Calculated properties

crystal; symmetry; system; method; energy of formation [eV per atom]; observed
orthorhombic cupric fluoride; Pnnm, orthorhombic; -; r²SCAN+rVV10; -1.83; CuF2 (monoclinic, P21/c): formation enthalpy -1.862 eV/atom (298 K)
cubic lithium yttrium fluoride; Ia-3d, cubic; -; r2SCAN; -3.94; -
Fe7CrW12O48; R3; -; r²SCAN+U; -2.04; -
cubic K3AsTe3; P213, cubic; -; r²SCAN+rVV10; -0.87; -
monoclinic Sr2LaAlO5; P21/c, monoclinic; -; HSE06; -3.14; -
CsSr3Cu11AuO16; C2/m; -; HSE06; -1.06; -
orthorhombic OsIrAl3; Cmcm, orthorhombic; -; revTPSS; -0.65; -
rhombohedral YAl3I12; R3c, rhombohedral; -; r²SCAN+rVV10; -0.88; -
CaCuAl; Imma; -; r2SCAN; -0.26; -
Li4Co2Si3; P-62m; -; r²SCAN+rVV10; 0.04; -
PdTiCl6; I212121; -; r2SCAN; -1.38; -
Dy3Ni6Si2; Im-3m; -; r2SCAN; -0.67; -
tetragonal FeGa4; P4/mmm, tetragonal; -; r2SCAN; 0.04; -
orthorhombic CsThAgPo3; Cmcm, orthorhombic; -; r²SCAN+rVV10; -0.96; -
monoclinic NaNd2FeO6; P21, monoclinic; -; r²SCAN+U; -2.50; -
trigonal Hf4Sn2C3; P-3m1, trigonal; no spin; r2SCAN; -0.81; -
orthorhombic Lu3Y3Ni2; Pmc21, orthorhombic; -; r2SCAN; -0.22; -
monoclinic Al3IrS6; Cc, monoclinic; -; r²SCAN+rVV10; -0.99; -
orthorhombic rubidium cadmium tribromide; Pnma, orthorhombic; -; r²SCAN+rVV10; -1.46; formation enthalpy -727 kJ/mol (by solution calorimetry)
rhombohedral KLa12Sn2VO24; R3, rhombohedral; -; r2SCAN; -3.22; -
monoclinic NiHf7O16; C2/c, monoclinic; -; r2SCAN; -3.35; -
orthorhombic Ba2Zr3Ir7Pt2Al5; Amm2, orthorhombic; -; r2SCAN; -0.95; -
hexagonal Ca3Pd15Bi2; P-6m2, hexagonal; -; r2SCAN; -0.42; -
tetragonal Tm8Co3Pt21; I4/mmm, tetragonal; -; r2SCAN; -1.04; -